First-principles data

Al2 As2 P1 Sb1 (space group Cm); DFT (PBEsol); mass per unit volume 3.962 g/cm^3; avg. NN distance rNN 2.435 Å; lattice parameter a 13.10 Å; b lattice parameter 3.948 Å; lattice parameter c 6.048 Å; ∠(a, c) of the conventional cell 107.2 deg
C6 Si5 Ta1 (space group P3m1); GFN1-xTB (tight binding); volume per atom 11.7 A^3/atom
Ca1 O3 Sr2 (space group P-3m1), (0001) plane strained biaxially by -2.4%; DFT (PBE) (remark: without LO-TO splitting); highest Γ-point phonon frequency 476 cm⁻¹
Cu1 Na1 Se1 (space group P4/nmm); DFT (PBE); volume per atom 19.4 A^3/atom [measured: volume = 19.11 Å³/atom (diffraction)]
Br2 La1 N2 Sb1 (space group Pmm2); PBE+D3(BJ); lattice parameter a 3.764 Å; b lattice parameter 4.138 Å; lattice parameter c 9.185 Å; mass per unit volume 5.207 g/cm^3; avg. NN distance rNN 2.427 Å
Mo2 N5 Si2 V1 (space group R3m), uniaxial [0001] strain of -0.75%; DFT (PBEsol); lattice parameter a 2.759 Å; lattice parameter c 39.55 Å; mass per unit volume 7.050 g/cm^3; avg. NN distance rNN 1.973 Å; minimum first-shell distance around V 2.046 Å; distance from vanadium to the furthest atom in its first coordination sphere 2.212 Å
Hf2 K1 La1 O6 (space group P4/mmm); DFT (PBE) (remark: doubtful: it includes the strain energy of another functional's geometry); formation enthalpy -3.21 eV/atom
body-centered cubic sodium; PET-OMAD-S (machine-learned potential); volume per atom 36.2 A^3/atom [measured: volume = 39.49 Å³/atom (293 K, diffraction)]
Cs2SnGeCl6 (space group Pm); DFT (PBEsol) (remark: doubtful); mh* (harmonic average over directions) 1.530 m_0
As2 Ga1 In1 (space group P3m1), using the InGaP2 cell parameters; DFT (PBE) (remark: without LO-TO splitting); highest Γ-point phonon frequency 274 cm⁻¹
argutite (germanium oxide), initially in the rutile phase; HSE06@PBE; computed lowest direct band-gap energy E_dir 3.168 eV [measured: band gap = 4.68 eV (rutile, 10 K, optical absorption)]
fct iron platinum; PET-OMat-S (machine-learned potential); lowest Γ-point phonon frequency excluding acoustic modes (imaginary reported as negative) 155.2 cm⁻¹
Ge1 Sb2 Se2 Te2 (space group R3m); DFT (PBEsol) (remark: doubtful); density of states N(E) averaged over approximately EF ± 0.2 eV 0.192 states/eV per atom
TiW (space group Cmmm); DFT (PBE); lowest Γ-point phonon frequency excluding acoustic modes (imaginary reported as negative) 147.3 cm⁻¹
As1 In4 Sb3 (space group P-4m2); PET-MAD-S 1.6 (machine-learned potential); formation enthalpy -0.26 eV/atom
brookite titania (space group Pbca); HSEsol; computed lowest direct band-gap energy E_dir 3.755 eV [measured: band gap = 3.2 eV (brookite, direct)]
Cr1 Nb1 O10 Te2 (space group P4); DFT (PBE); computed band gap Eg 0.00 eV
zincblende indium(III) phosphide; DFT (PBEsol); volume per atom 25.4 A^3/atom [measured: volume = 25.27 Å³/atom (diffraction)]
Hf1 O8 Zr3 (space group Amm2); PBE0@PBE; computed lowest direct band-gap energy E_dir 6.937 eV
Mn2 Ni1 O6 V1 (space group P2_1/m); PBE+U; volume per atom 10.2 A^3/atom
MgZn2O3 (space group R3), +0.8% biaxial strain in the (0001) plane; rigid-ion Morse (force field); volume per atom 11.8 A^3/atom
SrCd2As2 (space group P-3m1), +2% uniaxial strain along [1-100]; revTPSS; computed lowest direct band-gap energy E_dir 0.277 eV
MgLu2O4 (space group I4/mmm), at 4.5 GPa; DFT (PBE); volume per atom 11.6 A^3/atom
C2 O8 Si1 Sn1 (space group Immm); MACE-MPA-0 (machine-learned potential) (remark: doubtful: it relaxed to a cell whose proportions differ from the given one's by over 8%; without LO-TO splitting); highest Γ-point phonon frequency 1195 cm⁻¹
O10 Sb1 Ta3 (space group Pmm2), uniaxial [001] strain of -1.2%; DFT (PBEsol); distance from oxygen to the furthest atom in its first coordination sphere 2.194 Å; mean transverse normal strain 0.337 %
Cu1 I1 Te2 (space group P2_1/c); r2SCAN+D3(BJ); lattice parameter a 8.644 Å; b lattice parameter 5.029 Å; lattice parameter c 12.84 Å; mass per unit volume 5.897 g/cm^3; avg. NN distance rNN 2.557 Å; ∠(a, c) of the conventional cell 116.0 deg [measured: a = 8.665, b = 4.914, c = 16.496 Å (single crystal, 293 K, single-crystal X-ray diffraction, on the paper's own axes)]
Co1 Fe1 Pt1 (space group P3m1); PW91; density of states N(E) averaged over approximately EF ± 0.2 eV 1.133 states/eV per atom; average Fermi velocity 2.811 10⁵ m/s; spin polarization near the Fermi level -68.88 %; largest atomic spin magnetic moment 2.812 Bohr magnetons
Bi1 Co1 O5 V1 (space group P-1); PBE+U; magnetic moment per atom 0.38 Bohr magnetons per atom
aluminium tantalate (space group Cmmm); r2SCAN meta-GGA; mh* (harmonic average over directions) 1.635 m_0
Pt1 S2 Sn1 Te2, freestanding sheet; DFT (PBEsol) (remark: doubtful); electron affinity (EA) 4.32 eV
Fe9 Pd1 Pt2 (space group P4/mmm), (100) plane strained biaxially by +1.5%; DFT (PBE); density of states N(E) averaged over approximately EF ± 0.4 eV 1.069 states/eV per atom; spin polarization near the Fermi level -57.17 %; largest atomic spin magnetic moment 2.781 Bohr magnetons; strain-induced change in total energy 0.122 meV per atom; mean in-plane normal stress in the tension-positive convention 0.070 GPa
gamma-zirconium monohydride (space group P4_2/mmc); DFT-LDA; volume per atom 12.4 A^3/atom [measured: volume = 13.01 Å³/atom (diffraction)]